Computed values

1. HgCd4ZnTe2Se4 (space group C2, no. 5): r²SCAN+rVV10 theoretical density 6.07 g cm⁻³, energy relative to competing phases 44 meV atom⁻¹, cohesive energy Ec 2.53 eV atom⁻¹
2. potassium zinc selenide (K2Zn21Se22) (space group Pm, no. 6): r²SCAN+rVV10 magnetic moment per atom 0.00 μB/atom
3. Zn2AsCl (space group I-42d, no. 122): r²SCAN+rVV10 enthalpy of formation -0.61 eV atom⁻¹
4. copper scandium oxide (Cu3Sc4O8) (space group R-3m, no. 166): r²SCAN (remark: the magnetic order is undecided) magnetic moment per atom 0.07 μB/atom
5. Al2SeO6 (space group P42/mnm): r²SCAN theoretical density 4.76 g cm⁻³, energy relative to competing phases 34 meV atom⁻¹, cohesive energy Ec 5.06 eV atom⁻¹
6. SiAsSe (space group Pnna, no. 52): HSE06+D3 enthalpy of formation -0.29 eV atom⁻¹
7. V2RuB2 (space group Pmmn): PBEsol enthalpy of formation -0.67 eV atom⁻¹
8. tungsten rhenium carbide (WRe2C2) (space group P6_3/mmc, no. 194): r²SCAN enthalpy of formation -0.10 eV atom⁻¹
9. barium zirconium aluminum telluride (Ba4Zr4Al14Te) (space group P-3m1, no. 164): r²SCAN bulk modulus 29 GPa
10. intermetallic RhAuZn (space group Pmma, no. 51): r²SCAN mean atomic volume 14.9 Å3/atom
11. Os4SeS7 (space group R3, no. 146): HSE06 computed energy band gap 0.67 eV
12. calcium nickel boride (CaNi4B) (space group P6/mmm, no. 191), face: (0 0 1): a learned potential, on slabs that it relaxed and DFT didn't mean surface energy γ of the equilibrium morphology (slabs relaxed by ML force field, not by DFT) 1.99 J/m2, relative area of the predominant {hkl} family on the equilibrium crystal shape (ECS), from MLIP-optimized slabs without DFT reoptimization 37 %, flatness of the Wulff polyhedron based on surface slabs relaxed only with a machine-learned force field 1, Wulff shape elongation (MLIP-relaxed slabs, no DFT relaxation) 1, sphericity of the equilibrium crystal shape from slabs relaxed with a machine-learning potential rather than DFT 0.97, Wulff area fraction of {001} from slabs relaxed with a machine-learned potential and not with DFT 10 %
13. copper gallium aluminum oxide (Cu3GaAl8O15) (space group P1, no. 1): r²SCAN smallest separation ΔE_min to the next band for near-edge hole states 0.06 eV, hole effective mass in the lightest direction 2.83 m_e, splitting between the top two valence bands at the VBM 0.07 eV
14. RbLiCeO3 (space group Cmcm): HSE06 computed Eg^dir 4.27 eV, bandgap calculated with spin–orbit coupling (SOC) 4.08 eV
15. CaAu3Ga4 (space group P4/mmm), (102) surface: r²SCAN+rVV10 work function Φ 4.20 eV
16. yttrium zirconium nitride (YZr2N) (space group P-3m1, no. 164): r²SCAN computed energy band gap 0.00 eV
17. calcium mercury molybdenum oxide (Ca3HgMo4O16) (space group P-4, no. 81): HSE06 computed energy band gap 3.53 eV
18. CdCN2 (space group R-3m, no. 166): r²SCAN mean atomic volume 13.2 Å3/atom [experiment: volume = 13.10 Å³/atom (diffraction)]
19. K4Cu2Te2S (space group P-1, no. 2): r²SCAN theoretical density 3.27 g cm⁻³, energy relative to competing phases 49 meV atom⁻¹, cohesive energy Ec 2.96 eV atom⁻¹
20. lithium mercury gallium selenide (LiHg2GaSe4) (space group Pna2_1, no. 33), elements: metals: r²SCAN lowest antisite pair formation energy 0.12 eV
21. intermetallic CuAu2Zn2Ga (space group P-3m1, no. 164): r²SCAN enthalpy of formation -0.12 eV atom⁻¹
22. CuAlSi2P4 (space group I-4, no. 82): HSE06 with spin-orbit coupling where it matters, averaged at 300 K, over all directions ⟨mh*⟩ (HSE06) 0.53 m_e
23. intermetallic Li3Au5 (space group Cmmm, no. 65), slab: large: r²SCAN energy of hydrogen adsorption with the regularized-restored SCAN (r²SCAN) functional -0.11 eV, energy of sulfur adsorption with the regularized-restored SCAN (r²SCAN) functional -1.06 eV
24. Dy10TiSi9O34 (space group Cm, no. 8), (010)-oriented surface: r²SCAN surface formation energy 1.44 J/m2
25. Sr3B2N4 (space group Cmmm, no. 65): r²SCAN bulk modulus 73 GPa
26. rock-salt CsF (space group Fm-3m, no. 225): r²SCAN+rVV10 conduction-band density of states effective mass 1.36 m_e, density of states effective mass of holes mdh 7.26 m_e, minimum energy separation to the next conduction band for states near the CBM 2.33 eV, smallest principal value of the conduction-band effective mass tensor 0.59 m_e, largest principal value of the conduction-band effective mass tensor 0.59 m_e, energy of the lowest opposite-spin conduction state above the conduction band minimum 0.00 eV
27. MgBeTe2 (space group I-42d): HSE06 computed Eg^dir 2.86 eV, theoretical density 4.35 g cm⁻³, energy relative to competing phases 39 meV atom⁻¹
28. intermetallic NdNiGa (space group P4/nmm, no. 129), (001)-oriented surface, spin polarization neglected: r²SCAN work function Φ 2.35 eV
29. barium platinum selenide (Ba6Pt2Se) (space group C2/m, no. 12): r²SCAN+rVV10 magnetic moment per atom 0.00 μB/atom
30. titanium oxide (Ti12O23) (space group C2/m, no. 12), (110)-oriented surface: r²SCAN surface formation energy 0.72 J/m2
31. zirconium tantalum nitride (ZrTaN3) (space group Pnma, no. 62), H_i: the study of a defect (r²SCAN, against HSE06's band edges) ΔHf of the defect at EF = E_VBM + Eg/2 in its most favorable growth limit 0.55 eV
32. rubidium barium tantalum oxide (RbBa3TaO6) (space group R-3c, no. 167): r²SCAN, Reuss's bound at 300 K r2SCAN Reuss-averaged bulk modulus at 300 K 66.0 GPa